{"formula": "KAuF4 (potassium tetrafluoroaurate(III))", "sg": "I4/mcm, tetragonal", "case": "neutral fluorine monovacancy (V_F), 24-atom cell, from the pure elements", "xc": "GGA-PBE", "remark": "doubtful", "formation energy [eV]": 2.95}
{"formula": "ordered Zr0.5Ti0.5Si2(010)", "sg": "Amm2, orthorhombic", "case": "7.2 Å film", "xc": "DFT-LDA", "workfunction [eV]": 4.59}
{"formula": "ordered Cd0.5Zn0.5O(11-20)", "sg": "P3m1, trigonal", "case": "6.9 Å film", "xc": "GGA-PBE", "surface formation energy [J/m^2]": 0.62}
{"formula": "HfZrCN", "sg": "P4/mmm", "case": "neutral Zr vacancy, 32-atom cell", "xc": "GGA-PBEsol", "average outward relaxation of the first-neighbor shell around the defect [angstrom]": 0.091, "largest atomic shift in the host crystal [angstrom]": 0.096}
{"formula": "CdCl2", "sg": "R-3m", "case": "sheet, 1 layer", "xc": "PBE+D3(BJ)", "E_f [eV per atom]": -1.13}
{"formula": "BaSr2Ti3O9", "sg": "Cmmm, orthorhombic", "case": "neutral oxygen monovacancy (V_O) (site 2 of 4), 30-atom cell, from the pure elements", "xc": "PBE+rVV10L", "remark": "doubtful: it includes the strain energy of another functional's geometry", "formation energy [eV]": 5.39}
{"formula": "RbK2AuO", "sg": "P4/mmm, tetragonal", "xc": "PW91", "cell volume per atom [Å³/atom]": 31.5}
{"formula": "In2Ga2PAs2Sb", "sg": "Pm, monoclinic", "xc": "MACE-MPA-0 (machine-learned potential)", "speed of sound (longitudinal, polycrystalline) [km s⁻¹]": 4.109, "v_t (polycrystal) [km s⁻¹]": 2.194, "θ_D from elastic constants [K]": 242.0}
{"formula": "HfCl4 (hafnium(IV) chloride)", "sg": "P2/c, monoclinic", "xc": "optB88-vdW", "cell volume per atom [Å³/atom]": 25.8, "experiment": "volume 27.35 Å³/atom (diffraction)"}
{"formula": "Mo", "sg": "Im-3m", "case": "(110) surface, 4.5 Å film", "xc": "PBE+rVV10L", "remark": "doubtful: it includes the strain energy of another functional's geometry", "surface formation energy [J/m^2]": 3.06, "experiment": "Mo (Im-3m): mean surface energy 1.96 J/m² (solid at melting point)"}
{"formula": "C", "sg": "Fmmm", "xc": "rVV10", "remark": "doubtful", "length of lattice vector c [angstrom]": 6.744, "experiment": "a = 2.456, b = 4.254, c = 6.696 Å (diffraction, on the paper's own axes)"}
{"formula": "LaIr3", "sg": "C2/m, monoclinic", "case": "neutral interstitial carbon (C_i), 36-atom cell", "xc": "GGA-PBEsol", "mean density of states in a window of roughly ±0.4 eV centred on E_F [states/eV per atom]": 0.833}
{"formula": "ordered Ge0.3Si0.7", "sg": "C2, monoclinic", "case": "neutral silicon monovacancy (V_Si) (site 3 of 4), 30-atom cell, Ge-rich", "xc": "DFT-LDA", "remark": "doubtful: it includes the strain energy of another functional's geometry", "formation energy [eV]": 3.63}
{"formula": "ordered Ge0.25Si0.75O2", "sg": "P2/m, monoclinic", "case": "nitrogen incorporated on the oxygen sublattice (N_O) (site 4 of 4), 6.25% N", "xc": "r2SCAN+rVV10", "total spin moment per cell [μ_B]": 1, "maximum spin magnetic moment on a single atom [μ_B]": 0.599}
{"formula": "rhombohedral indium sesquioxide(0001)", "case": "4.8 Å film", "xc": "GGA-PBE", "E_vac − E_VBM [eV]": 5.55, "experiment": "In2O3 (Ia-3): ionisation energy 8.15 eV"}
{"formula": "BiSbSTe2", "sg": "R3m, rhombohedral", "case": "nanosheet, 1 layer", "xc": "HSE06@PBE", "remark": "doubtful", "EA [eV]": 4.06}